Calculated properties

PET-OMAD-S (machine-learned potential) gives the hafnium titanium nitride Hf<sub>2</sub>Ti<sub>5</sub>N<sub>7</sub> (#71) an average volume per atom of 9.9 Å3/atom.
PBEsol predicts that pyrochlore Mn<sub>2</sub>In<sub>2</sub>O<sub>7</sub> (spin polarization neglected) has an average volume per atom of 10.3 Å3/atom.
MACE-MPA-0 (machine-learned potential) predicts that the lithium barium phosphide LiBaP (#189) (ε<sub>biax</sub> = +1.6% in the (0001) plane) has an average volume per atom of 26.2 Å3/atom.
PET-OMat-S (machine-learned potential) gives PbSiBi<sub>2</sub> (#160) an average volume per atom of 35.3 Å3/atom.
PET-OMAD-S (machine-learned potential) gives TiRuCN (#186) an average volume per atom of 10.0 Å3/atom.
PBEsol gives the cesium rubidium silver iodide CsRbAg<sub>4</sub>I<sub>6</sub> (#38) (uniaxial strain ε = +1.2% along [010]) an average volume per atom of 38.0 Å3/atom.
PET-OMAD-S (machine-learned potential) gives Al<sub>2</sub>InP<sub>2</sub>As (#44) an average volume per atom of 22.8 Å3/atom.
PET-OMat-S (machine-learned potential) gives NbTiV2Si4 (Pmmm) (+1% biaxial strain in the (010) plane) an average volume per atom of 14.3 Å3/atom.
rev-vdW-DF2 gives B<sub>2</sub>NP (#156) an average volume per atom of 10.9 Å3/atom.
optB88-vdW gives InBSb<sub>2</sub> (#160) (at a pressure of 3 GPa) an average volume per atom of 26.0 Å3/atom.
rev-vdW-DF2 predicts that GaYBN3 (Cmcm) has an average volume per atom of 11.4 Å3/atom.
MACE-MPA-0 (machine-learned potential) gives rutile tin dioxide (uniaxial strain ε = -2% along [100]) an average volume per atom of 12.5 Å3/atom. Experimentally, unstrained SnO2 (P42/mnm) has a volume of 11.91 Å³/atom (diffraction).
EAM (force field) predicts that Co<sub>2</sub>Pt<sub>2</sub>PdNi intermetallic (#12) (ε<sub>biax</sub> = +0.5% in the (001) plane) has an average volume per atom of 12.9 Å3/atom.
PBE gives niobium tetratelluride (#124) an average volume per atom of 31.1 Å3/atom. As measured, it has a volume of 27.67 Å³/atom (diffraction).
SevenNet-l3i5 (machine-learned potential) gives AgHTa<sub>2</sub>O<sub>6</sub> (#146) an average volume per atom of 12.9 Å3/atom.
PBEsol predicts that Cd<sub>2</sub>SSe (#156) (at a pressure of 2 GPa) has an average volume per atom of 25.6 Å3/atom.
WC gives HfSrSb<sub>2</sub>Se<sub>2</sub> (#99) an average volume per atom of 25.0 Å3/atom.
CHGNet 0.3.0+D3(BJ) (machine-learned potential) predicts that Sb2Te3 (R-3m) has an average volume per atom of 31.6 Å3/atom. In experiments on it, the volume is 31.24 Å³/atom (diffraction).
LDA predicts that 1T-hafnium disulfide (#164) (ε<sub>biax</sub> = +1% in the (0001) plane) has an average volume per atom of 21.0 Å3/atom.
PBEsol gives Al<sub>2</sub>Ga<sub>4</sub>N<sub>3</sub>P<sub>3</sub> (#8) (ε<sub>biax</sub> = -3% in the (100) plane) an average volume per atom of 14.7 Å3/atom.
LDA gives the yttrium bismuth telluride YBiTe<sub>3</sub> (#160) an average volume per atom of 31.9 Å3/atom.
SevenNet-l3i5 (machine-learned potential) predicts that CoGa2O4 (Fd-3m) (remark: not the ground state) has an average volume per atom of 10.8 Å3/atom.
MACE-MPA-0 (machine-learned potential) gives the lithium thallium tin arsenide LiTlSnAs<sub>2</sub> (#115) an average volume per atom of 31.2 Å3/atom.
PBEsol predicts that the lead titanium hafnium oxide PbTi<sub>2</sub>HfO<sub>6</sub> (#123) has an average volume per atom of 11.5 Å3/atom.
SevenNet-l3i5 (machine-learned potential) gives the cesium lutetium bromide Cs<sub>3</sub>LuBr<sub>6</sub> (#225) an average volume per atom of 46.8 Å3/atom.
LAK gives lead fluoride (#225) (ε<sub>biax</sub> = +1.5% in the (111) plane) an average volume per atom of 18.0 Å3/atom. In experiments on unstrained PbF2 (Fm-3m), the volume is 17.46 Å³/atom (diffraction).
GFN1-xTB (tight binding) gives GeSi<sub>5</sub> (#156) (at a pressure of 3 GPa) an average volume per atom of 21.6 Å3/atom.
PBE gives the hafnium titanium niobium nitride HfTi<sub>3</sub>NbN<sub>5</sub> (#160) (ε<sub>biax</sub> = +1% in the (0001) plane) an average volume per atom of 10.4 Å3/atom.
GFN1-xTB (tight binding) gives AlGa3O6 (R3) an average volume per atom of 10.3 Å3/atom.
r2SCAN predicts that the cadmium zinc sulfide CdZnS<sub>2</sub> (#160) (uniaxial strain ε = -2.4% along [0001]) has an average volume per atom of 22.2 Å3/atom.
PBEsol predicts that the titanium palladium silicide TiPdSi<sub>2</sub> (#26) (ε<sub>biax</sub> = +1.5% in the (001) plane) has an average volume per atom of 14.6 Å3/atom.
LDA predicts that ZrIr4Zn (F-43m) (at 4.5 GPa) has an average volume per atom of 15.6 Å3/atom.